Simulation summary

compound  space group  system  measured  method  remark  maximum zone-center phonon frequency (no LO-TO splitting) [cm-1]
KLiCdSe2  C2/m  -  -  SevenNet-0 (machine-learned potential)  without LO-TO splitting  297
MgCd2Hg2Se5  R3m  -  -  PET-OMat-S+D3(BJ) (machine-learned potential)  without LO-TO splitting  291
La2NOCl  P3m1  -  -  r2SCAN  without LO-TO splitting  509
tetragonal Bi$_2$ClGdO$_4$  No. 123  -2% (001) biaxial strain  -  HSE06  without LO-TO splitting  570
rhombohedral GaIn$_7$N$_5$Sb$_3$  No. 160  -  -  PBEsol  without LO-TO splitting  654
rhombohedral La$_2$O$_6$SrZr  No. 148  -  -  SevenNet-l3i5 (machine-learned potential)  without LO-TO splitting  619
tetragonal MoSi$_2$Zr$_2$  No. 127  -  -  PBEsol  without LO-TO splitting  450
tetragonal MoN$_4$Na$_2$Sn  No. 82  -  -  PET-OMat-S (machine-learned potential)  without LO-TO splitting  892
orthorhombic Cd$_6$SSe$_2$Te$_3$  No. 25  -  -  PBEsol  without LO-TO splitting  260
MoS$_3$SeW  -  two-dimensional (2D) nanosheet, uniaxial strain ε$_{yy}$ = +2%, y in-plane and ⊥ shortest lattice vector  -  HSE06  without LO-TO splitting  457
orthorhombic As$_4$K$_8$Li$_3$Na  No. 44  -  -  PET-MAD-S 1.6 (machine-learned potential)  without LO-TO splitting  280
Fe2AgMg3  P4/mmm  -  -  EAM (force field)  without LO-TO splitting  324
rhombohedral F$_6$KU  No. 148  -  -  r2SCAN  doubtful; without LO-TO splitting  595
triclinic NaC$_9$H$_7$O$_7$  No. 2  under uniaxial strain of -1% in the [001] direction  -  PBEsol  without LO-TO splitting  3357
AlGaS3  R3m  -  -  PET-OMAD-S+D3(BJ) (machine-learned potential)  without LO-TO splitting  428
Mg3Nb2S8  C2/m  -  -  SevenNet-l3i5 (machine-learned potential)  without LO-TO splitting  424
monoclinic C$_4$H$_{11}$NO$_2$  No. 14  at a pressure of 1.5 GPa  -  CHGNet 0.3.0+D3(BJ) (machine-learned potential)  without LO-TO splitting  3383
orthorhombic Nb$_2$Se$_8$TaW  No. 25  -  -  GFN1-xTB (tight binding)  without LO-TO splitting  275
rhombohedral Al$_3$As$_2$InSb$_2$  No. 160  -  -  MACE-MPA-0 (machine-learned potential)  without LO-TO splitting  323
4H-Ge  P63/mmc  +3% shear strain between [0001] and [11-20]  unstrained Ge (diamond type, Fd-3m): highest zone-centre phonon = 301 cm⁻¹ (Raman scattering)  PBEsol  without LO-TO splitting  287
cubic Mo$_{15}$Ta  No. 221  -  -  EAM (force field)  without LO-TO splitting  285
rhombohedral I$_2$SSr$_2$  No. 166  -  -  SevenNet-0+D3(BJ) (machine-learned potential)  without LO-TO splitting  204
monoclinic C$_5$H$_8$F$_4$N$_2$O  No. 15  at a pressure of 0.5 GPa  -  r²SCAN+D3(BJ)  without LO-TO splitting  3124
beta-InSe  No. 194  -  highest zone-centre phonon = 227 cm⁻¹ (micro-Raman at room temperature)  LDA  without LO-TO splitting  236
orthorhombic AgH$_5$Mg$_2$  No. 63  -  -  PBEsol  without LO-TO splitting  1763
monoclinic Ga$_2$Li$_2$S$_6$Si  No. 9  -  -  MACE-MPA-0+D3(BJ) (machine-learned potential)  without LO-TO splitting  565
RuCo3Ni3  R3m  -  -  PET-OMat-S (machine-learned potential)  without LO-TO splitting  284
hexagonal BaRh$_3$Zn$_2$  No. 191  -  -  vdW-DF-C09  without LO-TO splitting  265
HfMn2As2  I4/mmm  -  -  HSE06  without LO-TO splitting  396
cubic Cl$_6$GeSr  No. 225  -  -  rev-vdW-DF2  without LO-TO splitting  325
trigonal C$_4$MoNbSi$_2$  No. 156  -  -  MACE-MPA-0 (machine-learned potential)  without LO-TO splitting  659
orthorhombic AgF$_4$Ni  No. 65  -  -  HSE06  without LO-TO splitting  460